First-principles data

According to G0W0 from r2SCAN, GeMo2N8Si3 (P3m1) (start: r²SCAN) has a lowest direct E_g^QP (G0W0 from r2SCAN) of 2.22 eV and a ΔE_g (direct minus fundamental, G0W0 from r²SCAN) of 0.39 eV.
According to r2SCAN+rVV10, Ag2GeK2Se4 (Fddd) has a crystallographic density D_x of 4.63 g/cm³, a formation energy with respect to competing phases of -11 meV atom⁻¹ and a cohesive energy per atom of 3.29 eV/atom. In experiments on Ag2GeK2Se4 (orthorhombic), the density is 4.56 g/cm³ (X-ray density).
At the HSE06 level, B2LiNaO4 (P2_1/c) shows a calculated E_g of 7.12 eV.
According to r2SCAN+rVV10, F5Re (I4/m) has a maximum local magnetic moment of 0.84 Bohr magnetons, a magnetization of 0.00 T and an energy gain of the FM state over the most stable alternative spin configuration of -70 meV per magnetic atom.
According to r2SCAN+U, Co4Fe5Ge3O16 (Cm) has a cell volume per atom of 10.6 Å³ per atom.
At the HSE06 level, Y3FeO6 (Amm2) shows a calculated direct band gap of 4.04 eV.
At the r²SCAN level, BaLaMoO6Ti (Pc) shows a cell volume per atom of 12.9 Å³ per atom.
According to r²SCAN, KMnP (P4/nmm) has a maximum local magnetic moment of 3.91 Bohr magnetons, a magnetization of 0.00 T and an energy gain of the FM state over the most stable alternative spin configuration of -456 meV per magnetic atom. Measurements on it find an ordered moment of 3.96 μB (powder, for Mn, 12 K, neutron diffraction).
At the r²SCAN level, Pt3Y7 (P6_3mc) shows a magnetic moment per atom of 0.25 μB/atom.
At the r²SCAN level, CaMn4Ni3O8 (R-3m) shows a maximum local magnetic moment of 4.14 Bohr magnetons, a magnetization of 0.28 T and an energy gain of the FM state over the most stable alternative spin configuration of -122 meV per magnetic atom.
At the rev-vdW-DF2 level, Br3HS2 (P1) shows a crystallographic density D_x of 3.02 g/cm³.
According to LDA against the same mixture, BiCdNa3O5 (P-1) (compare: mixture) has a LDA energy relative to the mixture of competing phases of -2 meV atom⁻¹.
At the r²SCAN level, BLu3O6 (P2_1/c) shows a cell volume per atom of 12.1 Å³ per atom.
At the r2SCAN+U level, F6Fe2Mg (P-1) shows a calculated direct band gap of 3.28 eV.
According to r²SCAN, Ti2Ni2In (P42/mnm) has a heat of formation of -0.44 eV/atom.
At the r²SCAN level, PdPt2Sc2 (Ama2) shows a heat of formation of -1.13 eV/atom.
According to r2SCAN+rVV10, CsNiTe3 (P63/mmc) has a heat of formation of -0.45 eV/atom.
According to an optimally tuned hybrid (PBE-based), AgF10LiTe2 (P-1) has a tuned short-range exact-exchange mixing parameter of 48.4 % and a Wannier function spread (tuning orbital) of 2.01 Å².
According to PBEsol, monoclinic HfO2 (P21/c) has a magnetic moment per atom of 0.00 μB/atom.
At the r²SCAN level, BeFe2Si (P4/nmm) shows a heat of formation of -0.18 eV/atom.
At the r2SCAN+rVV10 level, CH3I (Pnma) shows a heat of formation of -0.10 eV/atom.
At the PBE level, CuLiO2 (C2/m) shows a crystallographic density D_x of 4.33 g/cm³, a formation energy with respect to competing phases of -22 meV atom⁻¹ and a cohesive energy per atom of 3.93 eV/atom.
At the r²SCAN level, CsMnSb2 (I4/mmm) shows a calculated E_g of 0.00 eV.
According to r²SCAN, HfCuGe (I4/mmm) has a magnetic moment per atom of 0.00 μB/atom.
According to r²SCAN, CsSbO2 (C2/c) has a crystallographic density D_x of 4.94 g/cm³, a formation energy with respect to competing phases of -41 meV atom⁻¹ and a cohesive energy per atom of 3.86 eV/atom.
At the r2SCAN+rVV10 level, SSeTe3Zr3 (R-3m) shows a cell volume per atom of 26.1 Å³ per atom.
According to r²SCAN, NiO2Rb2 (I4/mmm) has a bulk modulus B_0 of 29 GPa.
At the r2SCAN+rVV10 level, BiBrCaCl (R-3m) shows a magnetic moment per atom of 0.00 μB/atom.
At the r2SCAN+rVV10 level, GePtTe3 (R3m) shows a crystallographic density D_x of 8.13 g/cm³, a formation energy with respect to competing phases of 37 meV atom⁻¹, a cohesive energy per atom of 3.78 eV/atom and a N(E_F) of 0.27 per eV per atom.
According to PBE, GaOs2V (Fm-3m) has a crystallographic density D_x of 14.97 g/cm³, a cohesive energy per atom of 6.41 eV/atom and a N(E_F) of 0.26 per eV per atom.
According to r2SCAN+rVV10, chalcopyrite P2SnZn (I-42d) has a heat of formation of -0.27 eV/atom. Experimentally, P2SnZn (I-42d) has a formation enthalpy of -86.6 kJ/mol, or -0.224 eV/atom.
According to r2SCAN+rVV10, Co2CsSe2 (I4/mmm) (remark: the magnetic order is undecided) has a magnetic moment per atom of 0.00 μB/atom.